Mg3ZnO4 (space group Pm-3m), -1% biaxial strain in the (001) plane | PET-MAD-S 1.6 (machine-learned potential) | strain energy 1.915 meV/atom | ⟨σ_∥⟩ (tension positive) -3.368 GPa
ordered Hf0.75Ti0.25Sn2 (space group P422, tetragonal) | PET-OMat-S (machine-learned potential) (remark: doubtful: the cell and its end members may not have kept one structure) | mixing energy relative to HfSn2 and TiSn2 in the I4/mcm structure 3.604 meV/atom
Mg2TiO4 (space group Pbam) | DFT (PBEsol) | ΔE_f -2.90 eV/atom [expt.: Mg2TiO4 (Fd-3m): formation enthalpy = -2164 kJ/mol (298 K)]
Sc3NiCu2 (space group Cmmm), -1.5% biaxial strain in the (001) plane | r2SCAN meta-GGA | lattice parameter a 4.474 Å | b-axis lattice constant 13.37 Å | unit-cell parameter c 3.262 Å | density 5.458 g cm⁻³ | mean distance to the closest neighbouring atom 2.737 Å | distance from copper to the closest atom in its first coordination shell 2.756 Å
YNaSe2 (space group P-3m1, trigonal) | r2SCANh | theoretical energy band gap 2.79 eV
NbMoNiAl (space group F-43m, cubic) | r2SCAN meta-GGA | average DOS within approximately ±0.2 eV of the Fermi level 0.460 states/eV per atom | Fermi velocity averaged over the Fermi surface 2.199 10⁵ m/s
BaSbO3 (space group R-3, rhombohedral) | HISS+SOC (remark: without LO-TO splitting) | highest phonon wavenumber at q = 0 (without LO–TO splitting) 696 cm⁻¹ [expt.: BaSbO3 (breathing-distorted cubic perovskite, Fm-3m): highest zone-centre phonon = 672 cm⁻¹ (powder, Raman scattering)]
K2NaSb (space group F-43m, cubic) | PBEsol on HSE06 bands+SOC | electron mobility averaged over all directions at 300 K 312.9 cm2/V·s
Heusler MgNi2In (space group Fm-3m) | PET-OMat-S (machine-learned potential) (remark: without LO-TO splitting) | highest phonon wavenumber at q = 0 (without LO–TO splitting) 275 cm⁻¹
Ti2WAl (space group P4/mmm, tetragonal) | DFT (PBEsol) (remark: without LO-TO splitting) | highest phonon wavenumber at q = 0 (without LO–TO splitting) 315 cm⁻¹
ScLaZnIn (space group F-43m, cubic) | DFT (PBEsol) | single-crystal elastic constant C44 45.89 GPa | intraband plasma frequency ω_p (isotropic average) 3.068 eV | direction-averaged resistivity scaling figure of merit (ρ_0λ) 18.40 10⁻¹⁶ Ω m² | Poisson's ratio (Voigt–Reuss–Hill average) 0.301 | v_L (polycrystal) 4.041 km s⁻¹ | transverse wave speed c_T in a polycrystalline solid 2.157 km s⁻¹
LiClF6 (space group R-3, rhombohedral) | DFT (PBEsol) (remark: without LO-TO splitting) | highest phonon wavenumber at q = 0 (without LO–TO splitting) 663 cm⁻¹